Computed values

r2SCAN+rVV10 run on hexagonal RhRbTe3 (space group P6_3/mmc) finished: net magnetization = 0.12 μB per atom
r²SCAN run on tetragonal VMn2O6 (space group P4_2/mnm) finished: V/N = 9.4 Å^3/atom
HSE run on orthorhombic BeMgH4 (space group Cmcm) finished: computed smallest direct gap = 4.64 eV
r²SCAN run on tetragonal NiPb2F6 (space group I4/mmm) finished: net magnetization = 0.00 μB per atom
HSE run on cubic Rb2SiCl6 (space group Fm-3m) finished: computed band-gap energy = 4.42 eV
r²SCAN run on triclinic Sn2GaTlSe6 (space group P1) finished: net magnetization = 0.00 μB per atom
HSE run on monoclinic NaAgC2N2 (space group C2/c) finished: V/N = 18.6 Å^3/atom [measured: volume 17.61 Å³/atom (diffraction)]
r2SCAN+rVV10 run on trigonal PdMgBiRbO6 (space group P312) finished: crystal density = 5.06 g cm⁻³, decomposition energy (negative if stable) = -4 meV atom⁻¹, cohesion energy = 4.12 eV/atom
GGA-PBE run on rhombohedral Pd3Sr2O8 (space group R-3m) finished: V/N = 14.4 Å^3/atom
HSE run on rhombohedral Cu3LuS3 (space group R-3) finished: computed smallest direct gap = 2.50 eV [measured: Cu3LuS3 (trigonal, P-3): band gap 1.5 eV (thermal gap from conductivity)]
r²SCAN run on tetragonal lithium tetrafluoroborate (space group I-42m) finished: computed band-gap energy = 9.71 eV
r²SCAN run on tetragonal AlZnNaAs2 (space group I-4m2) finished: net magnetization = 0.00 μB per atom
GGA-PBE run on triclinic PdRbCs6Te2 (space group P1) finished: V/N = 61.2 Å^3/atom
r²SCAN run on tetragonal LiNaB2O4 (space group I-4) finished: V/N = 7.9 Å^3/atom
r²SCAN run on monoclinic Co2ScYGe4 (space group P2_1/m) finished: crystal density = 6.64 g cm⁻³, decomposition energy (negative if stable) = 46 meV atom⁻¹, cohesion energy = 4.67 eV/atom, D(EF) = 0.46 per eV per atom
r2SCAN+U run on orthorhombic Fe2Mn3O2F8 (space group Pnnm) finished: V/N = 12.2 Å^3/atom
HSE run on rhombohedral Li3SBr (space group R3c) finished: computed band-gap energy = 5.14 eV
r2SCAN+U run on tetragonal calcium sulfate (space group I4_1/a) finished: V/N = 11.4 Å^3/atom [measured: CaSO4 (Cmcm): volume 12.73 Å³/atom (diffraction)]
r2SCAN+rVV10 run on ZrBrCl (space group P-3m1) finished: exfoliation energy (E_exf) = 16.7 meV Å⁻²
r²SCAN run on monoclinic V4O8H (space group Pm) finished: net magnetization = 0.38 μB per atom
PBEsol+DMFT at 600 K with a fixed double counting run on trigonal BiNi9 (space group P-3), double counting: fixed, kelvin: 600 finished: minimum of the magnetic-ion character at the VBM and at the CBM (DMFT, 0 if gapless or if the gap is set by a wide band) = 0.0 %
GGA-PBE run on tetragonal CoKO2 (space group I-42d) finished: maximum magnetic moment on an individual atom = 2.06 Bohr magnetons, saturation magnetisation μ_0M_s = 0.00 T, absolute value of the spin polarization at EF = 0.0 %, energy advantage of parallel spin alignment over the best alternative arrangement = -277 meV per magnetic atom
GGA-PBE run on α-IrV finished: E_form = -0.53 eV/atom
r2SCAN+rVV10 run on monoclinic NaBSe3 (space group Cc), nonmagnetic calculation finished: V/N = 22.5 Å^3/atom